Al2BeO4 (space group Fd-3m), temperature: 300 by Boltzmann equation in PET-MAD, on a structure that the potential relaxed and DFT didn't → directionally averaged lattice contribution to the thermal conductivity at room temperature (MLFF + BTE) 41.67 W/(m·K), lattice thermal conductivity along the most conductive direction at room temperature from the Boltzmann transport equation with a machine-learned potential 41.67 W/(m·K), lattice contribution to the thermal conductivity at room temperature, minimized over direction (Boltzmann equation, ML interatomic potential) 41.67 W/(m·K), κL anisotropy (max/min) at room temperature from the phonon BTE with an ML potential 1.00, mean lattice contribution to the thermal conductivity at room temperature with all elements monoisotopic (Boltzmann equation, machine-learnt potential) 41.77 W/(m·K), average fractional linewidth Γ/ω at room temperature from the phonon BTE with an ML potential 0.49 %; vs experiment: Al2BeO4 (olivine, Pnma): thermal conductivity = 0.23 W/(cm K) (single crystal)
Sc2AgNa2RbTe5 (space group Cmcm), temperature: 300 by Boltzmann equation in PET-MAD, on a structure that the potential relaxed and DFT didn't → directionally averaged lattice contribution to the thermal conductivity at room temperature (MLFF + BTE) 0.78 W/(m·K), lattice thermal conductivity along the most conductive direction at room temperature from the Boltzmann transport equation with a machine-learned potential 1.07 W/(m·K), lattice contribution to the thermal conductivity at room temperature, minimized over direction (Boltzmann equation, ML interatomic potential) 0.53 W/(m·K), κL anisotropy (max/min) at room temperature from the phonon BTE with an ML potential 2.01, mean lattice contribution to the thermal conductivity at room temperature with all elements monoisotopic (Boltzmann equation, machine-learnt potential) 0.79 W/(m·K), average fractional linewidth Γ/ω at room temperature from the phonon BTE with an ML potential 4.26 %
LiSrAs (space group P-6m2), temperature: 300, grain: 50 by Boltzmann equation in PET-MAD, on a structure that the potential relaxed and DFT didn't → directionally averaged lattice contribution to the thermal conductivity at room temperature (MLFF + BTE) 4.31 W/(m·K), lattice thermal conductivity along the most conductive direction at room temperature from the Boltzmann transport equation with a machine-learned potential 4.70 W/(m·K), lattice contribution to the thermal conductivity at room temperature, minimized over direction (Boltzmann equation, ML interatomic potential) 4.12 W/(m·K), κL anisotropy (max/min) at room temperature from the phonon BTE with an ML potential 1.14, mean lattice contribution to the thermal conductivity at room temperature with all elements monoisotopic (Boltzmann equation, machine-learnt potential) 4.36 W/(m·K), average fractional linewidth Γ/ω at room temperature from the phonon BTE with an ML potential 1.31 %
Tb2GeO5 (space group C2/c), temperature: 300 by Boltzmann equation in PET-OMat, on a structure that the potential relaxed and DFT didn't → directionally averaged lattice contribution to the thermal conductivity at room temperature (MLFF + BTE) 2.09 W/(m·K), lattice thermal conductivity along the most conductive direction at room temperature from the Boltzmann transport equation with a machine-learned potential 2.24 W/(m·K), lattice contribution to the thermal conductivity at room temperature, minimized over direction (Boltzmann equation, ML interatomic potential) 1.89 W/(m·K), κL anisotropy (max/min) at room temperature from the phonon BTE with an ML potential 1.19, mean lattice contribution to the thermal conductivity at room temperature with all elements monoisotopic (Boltzmann equation, machine-learnt potential) 2.09 W/(m·K), average fractional linewidth Γ/ω at room temperature from the phonon BTE with an ML potential 2.52 %
IrRhMgS4 (space group Imma), temperature: 300 by Boltzmann equation in PET-MAD, on a structure that the potential relaxed and DFT didn't → directionally averaged lattice contribution to the thermal conductivity at room temperature (MLFF + BTE) 19.26 W/(m·K), lattice thermal conductivity along the most conductive direction at room temperature from the Boltzmann transport equation with a machine-learned potential 20.60 W/(m·K), lattice contribution to the thermal conductivity at room temperature, minimized over direction (Boltzmann equation, ML interatomic potential) 18.44 W/(m·K), κL anisotropy (max/min) at room temperature from the phonon BTE with an ML potential 1.12, mean lattice contribution to the thermal conductivity at room temperature with all elements monoisotopic (Boltzmann equation, machine-learnt potential) 19.44 W/(m·K), average fractional linewidth Γ/ω at room temperature from the phonon BTE with an ML potential 0.46 %
ZnMg3Se4 (space group P-43m), temperature: 300 by Boltzmann equation in PET-MAD, on a structure that the potential relaxed and DFT didn't → directionally averaged lattice contribution to the thermal conductivity at room temperature (MLFF + BTE) 16.72 W/(m·K), lattice thermal conductivity along the most conductive direction at room temperature from the Boltzmann transport equation with a machine-learned potential 16.72 W/(m·K), lattice contribution to the thermal conductivity at room temperature, minimized over direction (Boltzmann equation, ML interatomic potential) 16.72 W/(m·K), κL anisotropy (max/min) at room temperature from the phonon BTE with an ML potential 1.00, mean lattice contribution to the thermal conductivity at room temperature with all elements monoisotopic (Boltzmann equation, machine-learnt potential) 18.00 W/(m·K), average fractional linewidth Γ/ω at room temperature from the phonon BTE with an ML potential 0.70 %
ZnCdHg2Se4 (space group I-42m), temperature: 300 by Boltzmann equation in PET-MAD, on a structure that the potential relaxed and DFT didn't → directionally averaged lattice contribution to the thermal conductivity at room temperature (MLFF + BTE) 0.69 W/(m·K), lattice thermal conductivity along the most conductive direction at room temperature from the Boltzmann transport equation with a machine-learned potential 0.83 W/(m·K), lattice contribution to the thermal conductivity at room temperature, minimized over direction (Boltzmann equation, ML interatomic potential) 0.42 W/(m·K), κL anisotropy (max/min) at room temperature from the phonon BTE with an ML potential 1.96, mean lattice contribution to the thermal conductivity at room temperature with all elements monoisotopic (Boltzmann equation, machine-learnt potential) 0.69 W/(m·K), average fractional linewidth Γ/ω at room temperature from the phonon BTE with an ML potential 6.35 %
HgCu2GeSe2S2 (space group Fmm2), temperature: 300 by Boltzmann equation in PET-MAD, on a structure that the potential relaxed and DFT didn't → directionally averaged lattice contribution to the thermal conductivity at room temperature (MLFF + BTE) 1.42 W/(m·K), lattice thermal conductivity along the most conductive direction at room temperature from the Boltzmann transport equation with a machine-learned potential 1.49 W/(m·K), lattice contribution to the thermal conductivity at room temperature, minimized over direction (Boltzmann equation, ML interatomic potential) 1.29 W/(m·K), κL anisotropy (max/min) at room temperature from the phonon BTE with an ML potential 1.16, mean lattice contribution to the thermal conductivity at room temperature with all elements monoisotopic (Boltzmann equation, machine-learnt potential) 1.43 W/(m·K), average fractional linewidth Γ/ω at room temperature from the phonon BTE with an ML potential 4.10 %
Ca3As2O6 (space group P21/c), temperature: 300 by Boltzmann equation in PET-MAD, on a structure that the potential relaxed and DFT didn't → directionally averaged lattice contribution to the thermal conductivity at room temperature (MLFF + BTE) 1.26 W/(m·K), lattice thermal conductivity along the most conductive direction at room temperature from the Boltzmann transport equation with a machine-learned potential 1.43 W/(m·K), lattice contribution to the thermal conductivity at room temperature, minimized over direction (Boltzmann equation, ML interatomic potential) 1.16 W/(m·K), κL anisotropy (max/min) at room temperature from the phonon BTE with an ML potential 1.23, mean lattice contribution to the thermal conductivity at room temperature with all elements monoisotopic (Boltzmann equation, machine-learnt potential) 1.26 W/(m·K), average fractional linewidth Γ/ω at room temperature from the phonon BTE with an ML potential 3.93 %
CaGa2Ge2As2 (space group R-3m), temperature: 300 by Boltzmann equation in PET-MAD, on a structure that the potential relaxed and DFT didn't → directionally averaged lattice contribution to the thermal conductivity at room temperature (MLFF + BTE) 9.12 W/(m·K), lattice thermal conductivity along the most conductive direction at room temperature from the Boltzmann transport equation with a machine-learned potential 9.99 W/(m·K), lattice contribution to the thermal conductivity at room temperature, minimized over direction (Boltzmann equation, ML interatomic potential) 7.37 W/(m·K), κL anisotropy (max/min) at room temperature from the phonon BTE with an ML potential 1.36, mean lattice contribution to the thermal conductivity at room temperature with all elements monoisotopic (Boltzmann equation, machine-learnt potential) 9.35 W/(m·K), average fractional linewidth Γ/ω at room temperature from the phonon BTE with an ML potential 0.84 %
W2ZnCdN4 (space group P-3m1), temperature: 300 by Boltzmann equation in PET-MAD, on a structure that the potential relaxed and DFT didn't → directionally averaged lattice contribution to the thermal conductivity at room temperature (MLFF + BTE) 24.72 W/(m·K), lattice thermal conductivity along the most conductive direction at room temperature from the Boltzmann transport equation with a machine-learned potential 35.61 W/(m·K), lattice contribution to the thermal conductivity at room temperature, minimized over direction (Boltzmann equation, ML interatomic potential) 2.95 W/(m·K), κL anisotropy (max/min) at room temperature from the phonon BTE with an ML potential 12.09, mean lattice contribution to the thermal conductivity at room temperature with all elements monoisotopic (Boltzmann equation, machine-learnt potential) 27.42 W/(m·K), average fractional linewidth Γ/ω at room temperature from the phonon BTE with an ML potential 0.81 %
Rb3BiTe3 (space group P213), temperature: 300 by Boltzmann equation in PET-MAD, on a structure that the potential relaxed and DFT didn't → directionally averaged lattice contribution to the thermal conductivity at room temperature (MLFF + BTE) 0.20 W/(m·K), lattice thermal conductivity along the most conductive direction at room temperature from the Boltzmann transport equation with a machine-learned potential 0.20 W/(m·K), lattice contribution to the thermal conductivity at room temperature, minimized over direction (Boltzmann equation, ML interatomic potential) 0.20 W/(m·K), κL anisotropy (max/min) at room temperature from the phonon BTE with an ML potential 1.00, mean lattice contribution to the thermal conductivity at room temperature with all elements monoisotopic (Boltzmann equation, machine-learnt potential) 0.20 W/(m·K), average fractional linewidth Γ/ω at room temperature from the phonon BTE with an ML potential 5.27 %
CdS (space group F-43m), temperature: 300 by Boltzmann equation in PET-MAD, on a structure that the potential relaxed and DFT didn't → directionally averaged lattice contribution to the thermal conductivity at room temperature (MLFF + BTE) 13.66 W/(m·K), lattice thermal conductivity along the most conductive direction at room temperature from the Boltzmann transport equation with a machine-learned potential 13.66 W/(m·K), lattice contribution to the thermal conductivity at room temperature, minimized over direction (Boltzmann equation, ML interatomic potential) 13.66 W/(m·K), κL anisotropy (max/min) at room temperature from the phonon BTE with an ML potential 1.00, mean lattice contribution to the thermal conductivity at room temperature with all elements monoisotopic (Boltzmann equation, machine-learnt potential) 14.34 W/(m·K), average fractional linewidth Γ/ω at room temperature from the phonon BTE with an ML potential 1.02 %; vs experiment: CdS (P63mc): thermal conductivity = 0.2 W/(cm K) (300 K)
Sn2TiPb4TeO13 (space group P21), temperature: 300 by Boltzmann equation in PET-MAD, on a structure that the potential relaxed and DFT didn't → directionally averaged lattice contribution to the thermal conductivity at room temperature (MLFF + BTE) 0.91 W/(m·K), lattice thermal conductivity along the most conductive direction at room temperature from the Boltzmann transport equation with a machine-learned potential 1.01 W/(m·K), lattice contribution to the thermal conductivity at room temperature, minimized over direction (Boltzmann equation, ML interatomic potential) 0.85 W/(m·K), κL anisotropy (max/min) at room temperature from the phonon BTE with an ML potential 1.19, mean lattice contribution to the thermal conductivity at room temperature with all elements monoisotopic (Boltzmann equation, machine-learnt potential) 0.92 W/(m·K), average fractional linewidth Γ/ω at room temperature from the phonon BTE with an ML potential 6.40 %
NiAs2O6 (space group P-31m), temperature: 300 by Boltzmann equation in PET-OMat, on a structure that the potential relaxed and DFT didn't → directionally averaged lattice contribution to the thermal conductivity at room temperature (MLFF + BTE) 16.34 W/(m·K), lattice thermal conductivity along the most conductive direction at room temperature from the Boltzmann transport equation with a machine-learned potential 18.99 W/(m·K), lattice contribution to the thermal conductivity at room temperature, minimized over direction (Boltzmann equation, ML interatomic potential) 11.04 W/(m·K), κL anisotropy (max/min) at room temperature from the phonon BTE with an ML potential 1.72, mean lattice contribution to the thermal conductivity at room temperature with all elements monoisotopic (Boltzmann equation, machine-learnt potential) 16.48 W/(m·K), average fractional linewidth Γ/ω at room temperature from the phonon BTE with an ML potential 1.03 %
LuOBr (space group P4/nmm), temperature: 300 by Boltzmann equation in PET-MAD, on a structure that the potential relaxed and DFT didn't → directionally averaged lattice contribution to the thermal conductivity at room temperature (MLFF + BTE) 5.95 W/(m·K), lattice thermal conductivity along the most conductive direction at room temperature from the Boltzmann transport equation with a machine-learned potential 8.67 W/(m·K), lattice contribution to the thermal conductivity at room temperature, minimized over direction (Boltzmann equation, ML interatomic potential) 0.51 W/(m·K), κL anisotropy (max/min) at room temperature from the phonon BTE with an ML potential 17.15, mean lattice contribution to the thermal conductivity at room temperature with all elements monoisotopic (Boltzmann equation, machine-learnt potential) 5.99 W/(m·K), average fractional linewidth Γ/ω at room temperature from the phonon BTE with an ML potential 1.70 %
VZnMg3O5 (space group R3m), temperature: 300 by Boltzmann equation in PET-OMat, on a structure that the potential relaxed and DFT didn't → directionally averaged lattice contribution to the thermal conductivity at room temperature (MLFF + BTE) 7.13 W/(m·K), lattice thermal conductivity along the most conductive direction at room temperature from the Boltzmann transport equation with a machine-learned potential 8.78 W/(m·K), lattice contribution to the thermal conductivity at room temperature, minimized over direction (Boltzmann equation, ML interatomic potential) 3.82 W/(m·K), κL anisotropy (max/min) at room temperature from the phonon BTE with an ML potential 2.30, mean lattice contribution to the thermal conductivity at room temperature with all elements monoisotopic (Boltzmann equation, machine-learnt potential) 7.29 W/(m·K), average fractional linewidth Γ/ω at room temperature from the phonon BTE with an ML potential 2.17 %
SnSe2 (space group Fd-3m), temperature: 300 by Boltzmann equation in PET-MAD, on a structure that the potential relaxed and DFT didn't → directionally averaged lattice contribution to the thermal conductivity at room temperature (MLFF + BTE) 3.59 W/(m·K), lattice thermal conductivity along the most conductive direction at room temperature from the Boltzmann transport equation with a machine-learned potential 3.59 W/(m·K), lattice contribution to the thermal conductivity at room temperature, minimized over direction (Boltzmann equation, ML interatomic potential) 3.59 W/(m·K), κL anisotropy (max/min) at room temperature from the phonon BTE with an ML potential 1.00, mean lattice contribution to the thermal conductivity at room temperature with all elements monoisotopic (Boltzmann equation, machine-learnt potential) 3.69 W/(m·K), average fractional linewidth Γ/ω at room temperature from the phonon BTE with an ML potential 1.70 %; vs experiment: SnSe2 (P-3m1): thermal conductivity = 0.9 W/(m K) (single crystal, along c, 300 K, laser flash)
TaSbO5 (space group P21/c), temperature: 300 by Boltzmann equation in PET-MAD, on a structure that the potential relaxed and DFT didn't → directionally averaged lattice contribution to the thermal conductivity at room temperature (MLFF + BTE) 15.39 W/(m·K), lattice thermal conductivity along the most conductive direction at room temperature from the Boltzmann transport equation with a machine-learned potential 18.91 W/(m·K), lattice contribution to the thermal conductivity at room temperature, minimized over direction (Boltzmann equation, ML interatomic potential) 11.95 W/(m·K), κL anisotropy (max/min) at room temperature from the phonon BTE with an ML potential 1.58, mean lattice contribution to the thermal conductivity at room temperature with all elements monoisotopic (Boltzmann equation, machine-learnt potential) 15.41 W/(m·K), average fractional linewidth Γ/ω at room temperature from the phonon BTE with an ML potential 0.90 %
PbGa2Te4 (space group I4), temperature: 300 by Boltzmann equation in PET-MAD, on a structure that the potential relaxed and DFT didn't → directionally averaged lattice contribution to the thermal conductivity at room temperature (MLFF + BTE) 1.07 W/(m·K), lattice thermal conductivity along the most conductive direction at room temperature from the Boltzmann transport equation with a machine-learned potential 1.61 W/(m·K), lattice contribution to the thermal conductivity at room temperature, minimized over direction (Boltzmann equation, ML interatomic potential) 0.81 W/(m·K), κL anisotropy (max/min) at room temperature from the phonon BTE with an ML potential 2.00, mean lattice contribution to the thermal conductivity at room temperature with all elements monoisotopic (Boltzmann equation, machine-learnt potential) 1.09 W/(m·K), average fractional linewidth Γ/ω at room temperature from the phonon BTE with an ML potential 2.67 %
SnAl2ZnSb4 (space group I-4), temperature: 300 by Boltzmann equation in PET-MAD, on a structure that the potential relaxed and DFT didn't → directionally averaged lattice contribution to the thermal conductivity at room temperature (MLFF + BTE) 22.07 W/(m·K), lattice thermal conductivity along the most conductive direction at room temperature from the Boltzmann transport equation with a machine-learned potential 22.94 W/(m·K), lattice contribution to the thermal conductivity at room temperature, minimized over direction (Boltzmann equation, ML interatomic potential) 20.32 W/(m·K), κL anisotropy (max/min) at room temperature from the phonon BTE with an ML potential 1.13, mean lattice contribution to the thermal conductivity at room temperature with all elements monoisotopic (Boltzmann equation, machine-learnt potential) 22.52 W/(m·K), average fractional linewidth Γ/ω at room temperature from the phonon BTE with an ML potential 0.63 %
AlAuO2 (space group P63/mmc), temperature: 300 by Boltzmann equation in PET-MAD, on a structure that the potential relaxed and DFT didn't → directionally averaged lattice contribution to the thermal conductivity at room temperature (MLFF + BTE) 44.50 W/(m·K), lattice thermal conductivity along the most conductive direction at room temperature from the Boltzmann transport equation with a machine-learned potential 45.21 W/(m·K), lattice contribution to the thermal conductivity at room temperature, minimized over direction (Boltzmann equation, ML interatomic potential) 43.07 W/(m·K), κL anisotropy (max/min) at room temperature from the phonon BTE with an ML potential 1.05, mean lattice contribution to the thermal conductivity at room temperature with all elements monoisotopic (Boltzmann equation, machine-learnt potential) 44.53 W/(m·K), average fractional linewidth Γ/ω at room temperature from the phonon BTE with an ML potential 0.75 %
GaZn2PN4 (space group I-42m), temperature: 300, grain: 20 by Boltzmann equation in PET-MAD, on a structure that the potential relaxed and DFT didn't → directionally averaged lattice contribution to the thermal conductivity at room temperature (MLFF + BTE) 52.62 W/(m·K), lattice thermal conductivity along the most conductive direction at room temperature from the Boltzmann transport equation with a machine-learned potential 54.56 W/(m·K), lattice contribution to the thermal conductivity at room temperature, minimized over direction (Boltzmann equation, ML interatomic potential) 48.74 W/(m·K), κL anisotropy (max/min) at room temperature from the phonon BTE with an ML potential 1.12, mean lattice contribution to the thermal conductivity at room temperature with all elements monoisotopic (Boltzmann equation, machine-learnt potential) 56.79 W/(m·K), average fractional linewidth Γ/ω at room temperature from the phonon BTE with an ML potential 0.65 %
Sc2Lu2Ba3O9 (space group R-3), temperature: 300 by Boltzmann equation in PET-MAD, on a structure that the potential relaxed and DFT didn't → directionally averaged lattice contribution to the thermal conductivity at room temperature (MLFF + BTE) 2.17 W/(m·K), lattice thermal conductivity along the most conductive direction at room temperature from the Boltzmann transport equation with a machine-learned potential 2.49 W/(m·K), lattice contribution to the thermal conductivity at room temperature, minimized over direction (Boltzmann equation, ML interatomic potential) 2.01 W/(m·K), κL anisotropy (max/min) at room temperature from the phonon BTE with an ML potential 1.24, mean lattice contribution to the thermal conductivity at room temperature with all elements monoisotopic (Boltzmann equation, machine-learnt potential) 2.18 W/(m·K), average fractional linewidth Γ/ω at room temperature from the phonon BTE with an ML potential 3.71 %
RaPo (space group P63/mmc), temperature: 300 by Boltzmann equation in PET-MAD, on a structure that the potential relaxed and DFT didn't → directionally averaged lattice contribution to the thermal conductivity at room temperature (MLFF + BTE) 1.01 W/(m·K), lattice thermal conductivity along the most conductive direction at room temperature from the Boltzmann transport equation with a machine-learned potential 1.08 W/(m·K), lattice contribution to the thermal conductivity at room temperature, minimized over direction (Boltzmann equation, ML interatomic potential) 0.88 W/(m·K), κL anisotropy (max/min) at room temperature from the phonon BTE with an ML potential 1.22, mean lattice contribution to the thermal conductivity at room temperature with all elements monoisotopic (Boltzmann equation, machine-learnt potential) 1.01 W/(m·K), average fractional linewidth Γ/ω at room temperature from the phonon BTE with an ML potential 2.39 %
SnZnRu (space group Fdd2), temperature: 300 by Boltzmann equation in PET-MAD, on a structure that the potential relaxed and DFT didn't (remark: without scattering by electrons) → directionally averaged lattice contribution to the thermal conductivity at room temperature (MLFF + BTE) 4.13 W/(m·K), lattice thermal conductivity along the most conductive direction at room temperature from the Boltzmann transport equation with a machine-learned potential 5.07 W/(m·K), lattice contribution to the thermal conductivity at room temperature, minimized over direction (Boltzmann equation, ML interatomic potential) 3.37 W/(m·K), κL anisotropy (max/min) at room temperature from the phonon BTE with an ML potential 1.51, mean lattice contribution to the thermal conductivity at room temperature with all elements monoisotopic (Boltzmann equation, machine-learnt potential) 4.23 W/(m·K), lattice thermal conductivity along the a axis at room temperature from the Boltzmann transport equation with a machine learning interatomic potential 3.96 W/(m·K)
ThBiLa3O4Te (space group P4/nmm), temperature: 300 by Boltzmann equation in PET-MAD, on a structure that the potential relaxed and DFT didn't → directionally averaged lattice contribution to the thermal conductivity at room temperature (MLFF + BTE) 7.04 W/(m·K), lattice thermal conductivity along the most conductive direction at room temperature from the Boltzmann transport equation with a machine-learned potential 9.60 W/(m·K), lattice contribution to the thermal conductivity at room temperature, minimized over direction (Boltzmann equation, ML interatomic potential) 1.93 W/(m·K), κL anisotropy (max/min) at room temperature from the phonon BTE with an ML potential 4.96, mean lattice contribution to the thermal conductivity at room temperature with all elements monoisotopic (Boltzmann equation, machine-learnt potential) 7.14 W/(m·K), average fractional linewidth Γ/ω at room temperature from the phonon BTE with an ML potential 1.27 %
GaInAg2Te4 (space group I-4), temperature: 300 by Boltzmann equation in PET-MAD, on a structure that the potential relaxed and DFT didn't → directionally averaged lattice contribution to the thermal conductivity at room temperature (MLFF + BTE) 1.97 W/(m·K), lattice thermal conductivity along the most conductive direction at room temperature from the Boltzmann transport equation with a machine-learned potential 1.99 W/(m·K), lattice contribution to the thermal conductivity at room temperature, minimized over direction (Boltzmann equation, ML interatomic potential) 1.94 W/(m·K), κL anisotropy (max/min) at room temperature from the phonon BTE with an ML potential 1.02, mean lattice contribution to the thermal conductivity at room temperature with all elements monoisotopic (Boltzmann equation, machine-learnt potential) 1.98 W/(m·K), average fractional linewidth Γ/ω at room temperature from the phonon BTE with an ML potential 3.63 %
BiMgNa (space group Pbca), temperature: 300 by Boltzmann equation in PET-MAD, on a structure that the potential relaxed and DFT didn't → directionally averaged lattice contribution to the thermal conductivity at room temperature (MLFF + BTE) 0.90 W/(m·K), lattice thermal conductivity along the most conductive direction at room temperature from the Boltzmann transport equation with a machine-learned potential 0.99 W/(m·K), lattice contribution to the thermal conductivity at room temperature, minimized over direction (Boltzmann equation, ML interatomic potential) 0.84 W/(m·K), κL anisotropy (max/min) at room temperature from the phonon BTE with an ML potential 1.18, mean lattice contribution to the thermal conductivity at room temperature with all elements monoisotopic (Boltzmann equation, machine-learnt potential) 0.91 W/(m·K), average fractional linewidth Γ/ω at room temperature from the phonon BTE with an ML potential 3.90 %
Mg2K2SbAs (space group P4mm), temperature: 300 by Boltzmann equation in PET-MAD, on a structure that the potential relaxed and DFT didn't → directionally averaged lattice contribution to the thermal conductivity at room temperature (MLFF + BTE) 3.03 W/(m·K), lattice thermal conductivity along the most conductive direction at room temperature from the Boltzmann transport equation with a machine-learned potential 3.94 W/(m·K), lattice contribution to the thermal conductivity at room temperature, minimized over direction (Boltzmann equation, ML interatomic potential) 1.22 W/(m·K), κL anisotropy (max/min) at room temperature from the phonon BTE with an ML potential 3.24, mean lattice contribution to the thermal conductivity at room temperature with all elements monoisotopic (Boltzmann equation, machine-learnt potential) 3.07 W/(m·K), average fractional linewidth Γ/ω at room temperature from the phonon BTE with an ML potential 1.58 %
Be2SeS (space group I-42d), temperature: 300 by Boltzmann equation in PET-MAD, on a structure that the potential relaxed and DFT didn't → directionally averaged lattice contribution to the thermal conductivity at room temperature (MLFF + BTE) 53.59 W/(m·K), lattice thermal conductivity along the most conductive direction at room temperature from the Boltzmann transport equation with a machine-learned potential 54.25 W/(m·K), lattice contribution to the thermal conductivity at room temperature, minimized over direction (Boltzmann equation, ML interatomic potential) 53.27 W/(m·K), κL anisotropy (max/min) at room temperature from the phonon BTE with an ML potential 1.02, mean lattice contribution to the thermal conductivity at room temperature with all elements monoisotopic (Boltzmann equation, machine-learnt potential) 67.14 W/(m·K), average fractional linewidth Γ/ω at room temperature from the phonon BTE with an ML potential 0.26 %
Be4ZnTe5 (space group R3m), temperature: 300 by Boltzmann equation in PET-MAD, on a structure that the potential relaxed and DFT didn't → directionally averaged lattice contribution to the thermal conductivity at room temperature (MLFF + BTE) 28.69 W/(m·K), lattice thermal conductivity along the most conductive direction at room temperature from the Boltzmann transport equation with a machine-learned potential 33.44 W/(m·K), lattice contribution to the thermal conductivity at room temperature, minimized over direction (Boltzmann equation, ML interatomic potential) 19.19 W/(m·K), κL anisotropy (max/min) at room temperature from the phonon BTE with an ML potential 1.74, mean lattice contribution to the thermal conductivity at room temperature with all elements monoisotopic (Boltzmann equation, machine-learnt potential) 34.48 W/(m·K), average fractional linewidth Γ/ω at room temperature from the phonon BTE with an ML potential 0.51 %